{"compound": "CsCl-type YZn", "system": "(111)-plane biaxial strain: -2%", "method": "PBEsol", "V/N [A^3/atom]": 21, "experiment": "unstrained YZn (Pm-3m): volume = 22.90 Å³/atom (diffraction)"}
{"compound": "Y5Ni2Bi", "space_group": "I4/mcm", "system": "-1.2% biaxial strain in the (001) plane", "method": "PBEsol", "remark": "doubtful: the average over energy may be far from the value at the Fermi level itself, and can even change the other way", "electronic DOS in a window of about ±0.4 eV centered on the Fermi energy [states/eV per atom]": 1.036}
{"compound": "orthorhombic Ga₂AlAs₃", "space_group": "Imm2", "system": "+2% (001) biaxial strain, out-of-plane dimension fixed", "method": "PBE0@PBE", "calculated direct gap Eg,dir [eV]": 1.904}
{"compound": "trigonal La₂YSc₃O₉", "space_group": "P3̄m1", "method": "MACE-MPA-0 (machine-learned potential)", "remark": "without LO-TO splitting", "highest Γ-point phonon frequency [1/cm]": 813}